Computed values

formula & symmetry & system & lab value & functional & remark & result \\
\hline
RuNiAl2 & P4/mmm & +1.6% axial strain in the [001] direction & - & PET-OMat-S (machine-learned potential) & without LO-TO splitting & highest optical phonon frequency at Γ 361 cm⁻¹ \\
HfZr3Se8 & C2/m & - & - & PBE & - & atomic volume 26.3 Å^3/atom \\
Sc2InHf2N5 & R-3m & at 12 GPa & - & PBE & - & a-axis lattice constant 3.171 Å; unit-cell parameter c 41.95 Å; mass per unit volume 8.618 g/cm3; average nearest-neighbor distance ⟨d_NN⟩ 2.225 Å; minimum distance from Hf to its nearest neighbors 2.088 Å; distance from hafnium to the furthest atom in its first coordination sphere 2.294 Å \\
Na2SiO3 & Cmc21 & - & volume 12.58 Å³/atom (diffraction) & PET-OMAD-S (machine-learned potential) & - & atomic volume 13.0 Å^3/atom \\
PbSn2C3 & P3m1 & - & - & PBE & doubtful: the gap is so narrow that the bands may be crossed or inverted & calculated lowest direct band-gap energy E_dir 0.025 eV \\
AlBSF4 & F-43m & - & - & PBEsol & - & mass per unit volume 3.005 g/cm3; average nearest-neighbor distance ⟨d_NN⟩ 1.816 Å; a-axis lattice constant 6.857 Å; mean distance between the aluminum site and the 16 closest atoms 2.885 Å \\
RuNiCuAl & P4mm & +2% uniaxial strain along [001] & - & WC & - & density of states within about 0.2 eV of the Fermi energy 0.980 states/eV per atom; ⟨v_F⟩ 2.631 10⁵ m/s; strain energy 1.413 meV atom⁻¹; uniaxial tensile stress (negative in compression) 1.972 GPa \\
Ga3AlB2N6 & Amm2 & - & - & rev-vdW-DF2 & - & atomic volume 12.6 Å^3/atom \\
BaPbZr2O6 & P4/mmm & - & - & PBE & doubtful & average electron effective mass 0.90 m_0 \\
FeCo3S8 & R-3 & +2% (0001) biaxial strain, out-of-plane dimension fixed & - & HSEsol & - & maximum local spin moment 1.071 Bohr magnetons \\
CdPbSe2 & P4mm & - & - & rVV10 & - & atomic volume 28.9 Å^3/atom \\
Ti4GeC3 & P-43m & - & - & PET-MAD-S 1.6 (machine-learned potential) & without LO-TO splitting & highest optical phonon frequency at Γ 611 cm⁻¹ \\
Nb5C6 & P63/mcm & - & - & PET-OMat-S (machine-learned potential) & - & bulk modulus B 235 GPa \\
ordered Cd0.25Zn0.75O & I-42m & lattice parameters set to MgZn3O4 values & - & PBEsol & doubtful: the gap is so narrow that the bands may be inverted & m_h* (harmonic average over directions) 0.174 m_0 \\
Ba2TiSnO6 & P4/mmm & - & - & LAK & - & calculated lowest direct band-gap energy E_dir 2.685 eV \\
BeBrCl & Ima2 & +1% axial strain in the [001] direction & - & LDA & - & average electron effective mass 0.32 m_0 \\